compound  space group  system  theory  remark  result  experiment
β-gallia  -  +2% biaxial strain in the (100) plane  DFT (PBEsol)  -  atomic volume 10.7 Å³/atom  unstrained Ga2O3 (C2/m): volume 10.44 Å³/atom (273 K, diffraction)
anhydrite (CaSO4)  Cmcm  +1.6% uniaxial strain along [100], other dimensions held  MACE-MPA-0 (machine-learned potential)  -  elastic strain energy 1.004 meV/atom; uniaxial stress σ (positive in tension) 1.460 GPa  -
Ti4CN3  Cmmm, orthorhombic  +1.6% uniaxial strain along [001]  DFT (PBE)  -  maximum first-shell bond length around carbon 2.137 angstrom; mean transverse strain ε_trans -0.344 %  -
RuVO4  Cmmm, orthorhombic  -1% biaxial strain in the (001) plane  DFT (PBE)  -  maximum first-shell bond length around vanadium 1.908 angstrom; strain perpendicular to the (001) plane 1.058 %  -
Zn4RbAs3  P4/mmm, tetragonal  -1.6% uniaxial strain along [110]  CHGNet 0.3.0+D3(BJ) (machine-learned potential)  -  elastic strain energy 0.598 meV/atom; uniaxial stress σ (positive in tension) -0.523 GPa  -
CoNiI4  C2/m  +3% biaxial strain in the (100) plane  vdW-DF-C09  -  computed band gap 0.00 eV  -
Ni9Pt2Fe  Cmmm, orthorhombic  -  EAM (force field)  -  shear modulus (VRH average) 71.83 GPa; E_Hill 192.1 GPa  -
AsI3  R-3  -  r2SCAN+D3(BJ)  doubtful  mh* (harmonic average over directions) 1.329 m0  -
ordered Ge0.125Sn0.875  P-43m, cubic  -  PET-OMAD-S (machine-learned potential)  without LO-TO splitting  highest optical phonon frequency at Γ 200 cm⁻¹  -
Cd2SnPb2S5  R3m, rhombohedral  -  DFT-LDA  -  atomic volume 22.2 Å³/atom  -
ordered Ta1.5Nb0.5O5  Pmm2, orthorhombic  +3% uniaxial strain along [001]  r2SCAN meta-GGA  -  lattice parameter along the a axis 3.814 angstrom; lattice parameter b 7.235 angstrom; lattice constant c 6.388 angstrom; D_calc 7.497 g/cm^3; average nearest-neighbor distance 1.926 angstrom; smallest first-neighbour distance of tantalum 1.914 angstrom  -
Hf8N5  P-4m2, tetragonal  +1.2% uniaxial strain along [001]  r2SCAN meta-GGA  doubtful  elastic strain energy 1.703 meV/atom  -
BaMn2As2  I4/mmm  -  SevenNet-0 (machine-learned potential)  -  atomic volume 21.0 Å³/atom  -
hcp Au  P63/mmc  -  DFT-LDA  -  DOS within ~0.2 eV of EF 0.285 states/eV per atom; mean Fermi velocity ⟨vF⟩ 13.38 10⁵ m/s; shear modulus (VRH average) 48.11 GPa; E_Hill 134.2 GPa; ΔE vs. FCC 0.75 meV/atom; Hill-averaged Poisson ratio 0.394  Au (Fm-3m): shear modulus 28 GPa (hard), Young's modulus 80 GPa; Au (phase not stated): Poisson's ratio 0.42 (form not known)
Ta2Pt2SSe7  Pm  +1.5% biaxial strain in the (001) plane  PBE+D3(BJ)  -  lattice parameter along the a axis 6.129 angstrom; lattice parameter b 3.603 angstrom; lattice constant c 11.37 angstrom; D_calc 8.845 g/cm^3; average nearest-neighbor distance 2.506 angstrom; smallest first-neighbour distance of platinum 2.399 angstrom  -
SnTiS4  -  sheet  RPBE  doubtful: the gap is so narrow that the bands may be crossed or inverted  computed band gap 0.12 eV  -
W2MoSi6  C222  -1% biaxial strain in the (001) plane  DFT (PBEsol)  -  atomic volume 13.1 Å³/atom  -
Al8Zn15Eu6Si  Fm-3m, cubic  -  PBE+U  -  total magnetic moment per atom 0.00 Bohr magnetons per atom  -
Sr6SiN2S  P4/mmm, tetragonal  -  DFT (PBEsol)  -  stiffness matrix element C33 109.0 GPa; stiffness matrix element C44 25.57 GPa  -
Gd2MnAlO6  R-3  at 16 GPa  DFT (PBE)  -  lattice parameter along the a axis 5.331 angstrom; lattice constant c 12.57 angstrom; D_calc 7.928 g/cm^3; average nearest-neighbor distance 1.949 angstrom; smallest first-neighbour distance of aluminum 1.862 angstrom; maximum first-shell bond length around aluminum 1.862 angstrom  -
InAl3N4  P3m1  at 5 GPa  DFT (PBEsol)  -  lattice parameter along the a axis 3.178 angstrom; lattice constant c 10.38 angstrom; D_calc 4.607 g/cm^3; average nearest-neighbor distance 1.899 angstrom; smallest first-neighbour distance of nitrogen 1.858 angstrom; maximum first-shell bond length around nitrogen 2.053 angstrom  -
LuCsS2  R-3m, rhombohedral  -  r2SCAN meta-GGA  -  mh* (harmonic average over directions) 0.557 m0  -
HgPbSe2  -  sheet  r2SCAN meta-GGA  -  lattice parameter along the a axis 4.311 angstrom; average nearest-neighbor distance 2.709 angstrom; thickness d from the bottommost to the topmost atom 5.171 angstrom; smallest first-neighbour distance of mercury 2.574 angstrom; maximum first-shell bond length around mercury 2.574 angstrom  -
In6Au6Zr3Hf  I-42m, tetragonal  -1.6% biaxial strain in the (001) plane  DFT (PBE)  -  lattice parameter along the a axis 5.995 angstrom; lattice constant c 17.98 angstrom; D_calc 11.93 g/cm^3; average nearest-neighbor distance 2.991 angstrom; smallest first-neighbour distance of indium 2.985 angstrom; maximum first-shell bond length around indium 3.129 angstrom  -
cubic caesium cadmium chloride  Pm-3m, cubic  +3% biaxial strain in the (001) plane  DFT (PBE)  -  elastic strain energy 8.583 meV/atom; half-trace of the in-plane stress tensor (compression negative) 1.421 GPa  -
In2NAs  Pmn21  +3.6% biaxial strain in the (001) plane  DFT (PBE)  -  lattice parameter along the a axis 4.007 angstrom; lattice parameter b 7.310 angstrom; lattice constant c 6.191 angstrom; D_calc 5.834 g/cm^3; average nearest-neighbor distance 2.336 angstrom; smallest first-neighbour distance of indium 2.228 angstrom  -
Cd10SSe9  Cm  -  optB88-vdW  -  computed direct gap Eg,dir 0.551 eV  -
NbO (niobium(II) oxide)  Pm-3m, cubic  -  r2SCAN meta-GGA  -  Hill-averaged Poisson ratio 0.246; polycrystalline longitudinal sound velocity 8.081 km/s; transverse elastic wave velocity in the polycrystal 4.692 km/s; θD^el 667.7 K  Debye temperature 657 K (ordered defect NaCl, calorimetric, extrapolated to 0 K)
Zn5CoO6  Cm, monoclinic  -  DFT (PBE)  not the ground state  heat of formation -1.28 eV atom⁻¹  -
CuRu  Pm-3m, cubic  on the lattice of RuAl  PET-OMat-S (machine-learned potential)  -  B0 159 GPa  -
ZrMoS4  P-6m2  -  GFN1-xTB (tight binding)  doubtful: it relaxed to a cell whose proportions differ from the given one's by over 8%  shear modulus (VRH average) 20.31 GPa; E_Hill 54.05 GPa; stiffness matrix element C11 128.1 GPa; stiffness matrix element C12 54.86 GPa; stiffness matrix element C13 17.00 GPa  -
tetragonal BaTiO3  P4mm  -  GW (G0W0@LDA)  -  computed direct gap Eg,dir 3.820 eV  smallest direct gap 3.13 eV (tetragonal, single crystal, 298 K, from k^2 extrapolation, optical absorption edge)